Computed values

[PET-OMAD-S (machine-learned potential)] CdY4Zn2Al [R-3m, rhombohedral]: lowest optical phonon at the zone centre (negative if imaginary) = 76.97 cm⁻¹
[HSE06] B4As3P [Cm]: highest zone-centre vibration of the computed cell = 761.9 cm⁻¹, energy of mixing from BAs and BP in the P63mc structure = 13.13 meV/atom
[r²SCAN] SrMgTl2 [Fm-3m, cubic]: computed band gap = 0.00 eV
[DD-RSH-CAM] Na5PS [P4/mmm, tetragonal]: computed smallest direct gap = 1.694 eV
[AFQMC] KNaZn2P2 [P4mm, tetragonal]: cohesive energy = 2.445 eV/atom
[PBEsol] antiperovskite Co3InN: density = 9.319 g/cm³, mean distance to the nearest neighbour = 2.052 Å, lattice constant a = 3.790 Å, mean distance from the Co site to its 2 nearest neighbours = 1.895 Å [observed: a = 3.854 Å (powder diffraction)]
[PET-OMat-S (machine-learned potential)] LaRhGa [Amm2, orthorhombic]: shear modulus (Hill average) = 22.21 GPa, Young's modulus (Hill average) = 60.86 GPa, highest zone-centre vibration of the computed cell = 216.0 cm⁻¹, Poisson's ratio (Hill average) = 0.370, longitudinal speed of sound in a polycrystal = 3.777 km/s, transverse speed of sound in a polycrystal = 1.715 km/s
[r²SCAN+SOC] Nb11Os [Immm, orthorhombic], at 6 GPa: density of states within about 0.4 eV of the Fermi level = 1.037 states/eV per atom
[PBEsol] cesium silver bismuth chloride double perovskite [Fm-3m, cubic]: static dielectric constant = 13.7
[HSE06] Zr4Mo [I4/m, tetragonal], in the unit cell of Ti4Mo: computed band gap = 0.00 eV
[SevenNet-l3i5 (machine-learned potential)] Cs2ZrBr5I [I4mm, tetragonal] (remark: without LO-TO splitting): highest zone-center phonon = 206 cm-1
[optB88-vdW] NbPt2 [Immm]: density of states within about 0.2 eV of the Fermi level = 0.574 states/eV per atom, mean Fermi velocity = 5.989 10⁵ m/s
[SevenNet-l3i5 (machine-learned potential)] CoPtF6 [R-3], -0.8% biaxial strain in the (10-10) plane: lowest optical phonon at the zone centre (negative if imaginary) = 106.1 cm⁻¹
[LDA (VWN)+SOC] 1T-PtSe2 [P-3m1]: density of states within about 0.2 eV of the Fermi level = 0.245 states/eV per atom, mean Fermi velocity = 3.656 10⁵ m/s
[HSE12s] TaZrCGe [P-6m2, hexagonal], in the unit cell of HfZrCGe: density of states within about 0.2 eV of the Fermi level = 0.510 states/eV per atom
[EAM (force field)] Ti2AgCu [P4mm, tetragonal] (remark: doubtful: it relaxed to a cell whose proportions differ from the given one's by over 8%): lowest optical phonon at the zone centre (negative if imaginary) = 128.7 cm⁻¹
[PBEsol] Sr3Ti2SnO9 [P-3m1, trigonal]: formation energy = -2.93 eV/atom
[r²SCAN] MnCo2Sn3 [Cmmm, orthorhombic], biaxial ε∥ = +1%, (100) plane: lattice constant a = 5.500 Å, lattice constant b = 8.937 Å, lattice constant c = 4.406 Å, density = 8.112 g/cm³, mean distance to the nearest neighbour = 2.641 Å, shortest distance from Sn to its first shell of neighbours = 2.623 Å
[HSE06] Rb2NbSeI2Br3 [Fmm2, orthorhombic] (remark: doubtful): electron effective mass = 1.34 m_e
[HSE06] Be4S3O [Amm2] (remark: doubtful: the cell and its end members may not have kept one structure): energy of mixing from BeO and BeS in the P42/mnm structure = 200.5 meV/atom
[PBEsol] NaAgS [F-43m, cubic] (remark: doubtful: the gap is so narrow that the bands may be inverted): hole mass (harmonic mean over directions) = 0.161 m_e
[r²SCAN] Ta4RuCo [I422, tetragonal]: lowest optical phonon at the zone centre (negative if imaginary) = 81.59 cm⁻¹
[r²SCAN] PdAg5 [Cmmm, orthorhombic], biaxial ε∥ = +2.4%, (100) plane: volume = 17.0 Å³/atom
[PBEsol] Rb6Te2SeS [P3, trigonal]: hole mass (harmonic mean over directions) = 1.455 m_e, shear modulus (Hill average) = 8.38 GPa, Young's modulus (Hill average) = 21.25 GPa, elastic constant C11 = 25.55 GPa, elastic constant C12 = 10.82 GPa